Calculated properties

Compound	Symmetry	System	Method	Remark	Atomic volume [Å3/atom]	experiment
Sr7Bi3O2	I4/mmm, #139	-	HSE03	-	30.5	-
HfSn2Se6	R-3, #148	+2% biaxial strain in the (0001) plane	HSE06+D3	-	27.4	-
CrPd6In	P4/mmm, #123	+1.5% uniaxial strain along [100]	CHGNet 0.3.0 (machine-learned potential)	-	15.8	-
La2NiO4	I4/mmm, #139	-	PBEsol	not the ground state; doubtful	12.9	volume = 13.52 Å³/atom (diffraction)
Cr2Hf2C3	R3m, #160	-	MACE-MPA-0 (machine-learned potential)	-	11.4	-
Sc2Ga4AlInO12	C2, #5	-1% uniaxial strain along [100]	PBEsol	-	11.3	-
Y3Ga3In2N8	P2/m, #10	-	r²SCAN	-	12.7	-
HfTaNb2O8	C2/m, #12	-	r²SCAN	-	12.0	-
Y2CuAgSe4	Pm, #6	-2.4% biaxial strain in the (001) plane	r²SCAN	-	24.0	-
NaBaTiBiO6	F-43m, #216	-0.5% biaxial strain in the (001) plane	r²SCAN	-	13.2	-
Cs5AuO2S	P4/mmm	-	PBEsol	-	35.6	-
SrCo3B	Imma, #74	-	PBEsol	-	14.3	-
zinc selenate (ZnSeO4)	I41/a, #88	+0.75% uniaxial strain along [100]	rev-vdW-DF2	-	12.2	-
Cs2NaAsF6	Fm-3m, #225	-	HSE06	-	17.9	-
CaH4O2Br2	C2/m, #12	-	PBEsol	-	18.4	-
Mg8Cu5AuGe2	C2/m, #12	-	PBEsol	-	16.2	-